Rb2Al2As2O7 in Imm2
functional: HSE06@PBE
calculated band gap Eg: 4.77 eV

B6HfY2 in R-3m
functional: rev-vdW-DF2
average volume per atom: 11.2 Å^3/atom

Mo6AlSi in Pm-3, As substituting for Si, 1 in 4
functional: DFT (PBE)
lattice parameter along the a axis: 4.943 angstrom
doped-site bond distance d_avg, averaged over the 12 nearest neighbours: 2.780 angstrom
relative change in mean atomic volume: 0.369 %

Hf2Ta3 in C2/m, (110)-oriented surface, 8.8 Å film
functional: MS2
WF: 4.09 eV

Fe2Hf in Fd-3m
functional: DFT (PBEsol)
lattice parameter along the a axis: 6.884 angstrom
experiment: a = 7.02 Å

ClGePSn in R3m, (11-20)-oriented surface, 5.9 Å film
functional: DFT (PBE)
remark: doubtful: it includes the strain energy of another functional's geometry
surface formation energy: 0.32 J/m^2

cubic perovskite F3MgRb
functional: DFT (PBE)
polycrystalline P-wave velocity: 5.508 km/s
polycrystalline transverse sound velocity: 3.231 km/s
Debye temperature from elastic wave velocities: 441.6 K

RuPt4 in I4/mmm, neutral Pt-on-Ru antisite, 25-atom cell, Pt-rich
functional: DFT (PBE)
formation energy E_f: 0.15 eV